Computed values

We ran TASK on neutral V_U in β-UNiO₄ (periodic cell with 24 atoms) (remark: doubtful: the moment doesn't fit the electron count, so bands are partly filled on this k-mesh) and found that its total magnetic moment per cell is 4.602 μB and its maximum site-projected spin moment is 1.025 μB.
We ran DFT-HSE06 on Ni_Pt in a sheet of PtPdTe₃S (1 out of 4) and found that its density of states N(E) averaged over approximately EF ± 0.4 eV is 0.321 states/eV per atom.
When RhAuCuZn (F-43m) is calculated with DFT-PBEsol, the bulk modulus is 188 GPa.
When Pt_Ir (14-fold site) in RuIr₂NiAl₄ (P4mm) (1 out of 8) is calculated with DFT-HSE06, the density of states N(E) averaged over approximately EF ± 0.4 eV is 0.174 states/eV per atom.
We ran DFT-r2SCAN on neutral V_Nb in Ba₃YNb₂O₉ (P-3m1) (periodic cell with 30 atoms) and found that its mean outward relaxation of the nearest neighbours around the defect is 0.158 Å and its largest host-atom relaxation distance is 0.336 Å.
We ran PBEsol+DMFT on the (110) surface of Fe5Pt4Pd (P2/m) (4.6 Å film) and found that its largest long-lived d-shell local moment in the paramagnetic state is 2.808 μB and its largest instantaneous d-shell magnetic moment is 2.958 μB.
We ran DFT-HSE06 on the (100) surface of LaAuGaAl2 (Imm2) (6.5 Å film) and found that its theoretical VBM–CBM gap is 0.00 eV.
We ran SevenNet-l3i5 (machine-learned potential) on S_Se in ZnIr₂Se₄ (I4₁/amd) (1 out of 16) and found that its substitution energy E_sub is -0.19 eV.
When the (110) surface of RbKAuAs (Ama2) (4.9 Å film) is calculated with PET-OMat-S+D3(BJ) (machine-learned potential), the surface formation energy is 0.52 J m-2.
We ran optB88-vdW on the (11-20) surface of HgGa₄P₄Se (R3m) (slab thickness = 7.8 Å) and found that its theoretical VBM–CBM gap is 1.46 eV.
When the (100) surface of tetragonal silver tantalate (slab thickness = 5.5 Å) is calculated with r2SCAN+rVV10 (remark: doubtful: it includes the strain energy of another functional's geometry), the surface formation energy is 1.20 J m-2.
We ran DFT-PBEsol on neutral V_P (site 2 of 6) in Ga₄P₃As (Pm) (32-atom supercell, referenced to the pure elements) and found that its formation energy is 3.00 eV.
We ran GAM on RhCo₄Pt₃ (C2/m) (remark: doubtful: it includes the strain energy of another functional's geometry) and found that its E_f is -0.01 eV atom⁻¹.
When Sc₅Bi₄Te (I4/m) is calculated with DFT-PBEsol, the average volume per atom is 25.8 Å³/atom.
When neutral V_Sn (site 2 of 3) in Sn₃Ge₁₁Si₂ (P3m1) (48-atom supercell, referenced to the pure elements) is calculated with MS-PBEl (remark: doubtful: it includes the strain energy of another functional's geometry), the formation energy is 1.69 eV.
We ran HSE06+D3(BJ) on neutral Seᵢ in WSSe (Pmma) (periodic cell with 24 atoms) (remark: doubtful: the cells may differ in a second way, such as a distortion that only some of them made, so their differences needn't come from the stated change) and found that its theoretical widest gap in the density of states around EF is 1.179 eV and its theoretical HOMO-LUMO gap is 1.179 eV. Measurements on WSSe (P3m1) find an optical gap of 1.9 eV (film, 1 layer, 0 K, photoluminescence).
When Mo substituting for Si in ε-FeSi (P213) (1 in 16) is calculated with MS0 (remark: doubtful: it includes the strain energy of another functional's geometry), the substitution energy E_sub is 3.07 eV.
We ran r2SCAN+rVV10 on HfTiMoNi (F-43m) and found that its density of states N(E) averaged over approximately EF ± 0.4 eV is 0.570 states/eV per atom.
When the (100) surface of CaFeO₂Cl (C2/m) (slab thickness = 4.7 Å) is calculated with PBEsol+DMFT (remark: not the ground state), the theoretical VBM–CBM gap is 2.44 eV.
We ran DFT-PBEsol on Au_Sc in 2H-ScCuO₂ (1 out of 8) (remark: doubtful: the moment doesn't fit the electron count, so bands are partly filled on this k-mesh) and found that its total magnetic moment per cell is 1.625 μB and its maximum site-projected spin moment is 0.568 μB.
We ran MEAM (force field) on the (100) surface of MnNi3 (I4/mmm) (5.2 Å film) (remark: not the ground state) and found that its surface formation energy is 1.90 J m-2.
When Ag_Cu in CuAl₅ (P-3m1) (1 out of 4) is calculated with DFT-r2SCAN, the substitution energy E_sub is 0.33 eV.
When the (100) surface of K₂NaNbO₄ (I-4) (slab thickness = 5.7 Å) is calculated with DFT-r2SCAN, the ionization potential is 4.94 eV.
We ran DFT-PBEsol on Zn substituting for Pd (8-fold site) in BaPd5 (P6/mmm) (1 in 30) and found that its substitution energy E_sub is -0.91 eV.